Simulation summary

In the lab, LiBaF3 (Pm-3m) shows a band gap of 9.8 eV. We ran HSE06 on hexagonal LiBaF$_{3}$ [P6$_{3}$/mmc] and found that its calculated band gap is 9.00 eV. When ThSn3 (Pm-3m) is measured, the volume is 26.31 Å³/atom (diffraction). We ran r2SCAN on AuCu3-type ThSn$_{3}$ and found that its volume is 26.7 Å³/atom. When Sr3P4 [Fdd2] is calculated with HSE06, the calculated band gap is 1.49 eV. We ran r2SCAN on orthorhombic CuMn$_{3}$Cr$_{4}$O$_{12}$ [Imm2] (remark: the magnetic order is undecided) and found that its net moment is 1.10 μB/atom. When tetragonal KAlO$_{2}$ [I-42d] is calculated with HSE06, the calculated band gap is 5.81 eV. We ran PBE on trigonal CrHfTaO$_{6}$ [P312] and found that its net moment is 0.00 μB/atom. We ran r2SCAN on trigonal CsBiAlF$_{7}$ [P3] and found that its net moment is 0.00 μB/atom. We ran r2SCANh on Ba4HfTi3O12 [Cm] and found that its energy of formation is -3.49 eV/atom. We ran r2SCAN on orthorhombic Pd$_{2}$B [Pnnm] and found that its net moment is 0.00 μB/atom. We ran r2SCAN with spin-orbit coupling on orthorhombic Rb$_{2}$NiP$_{2}$ [Cmcm] and found that its spin splitting at the valence edge in r2SCAN is 0.000 meV, its Rashba coefficient of the valence edge in r2SCAN is 0.00 eV Å, its spin splitting at the conduction edge in r2SCAN is 0.000 meV, its Rashba coefficient of the conduction edge in r2SCAN is 0.00 eV Å and its valley splitting of the valence edge in r2SCAN is 0.000 meV. When rhombohedral Cu$_{3}$Hg(OH)$_{6}$Cl$_{2}$ [R-3m] is calculated with PBEsol, the width of the frontier d band is 1.25 eV, the strongest hopping in the frontier d bands is 0.177 eV, the dimensions in which the strong hoppings join the ions is 2 and the spread of the frontier d orbitals' levels is 0.00 eV. When tetragonal HgFe$_{2}$Se$_{2}$ [I4/mmm] is calculated with PBEsol, the density is 7.62 g/cm³ and the states at Fermi level is 0.28 per eV per atom.